crystal & method & volume per atom [Å3/atom] & lab value \\
\hline
phenacite (beryllium silicate) & DFT (r2SCAN) & 8.8 & volume = 8.82 Å³/atom (diffraction) \\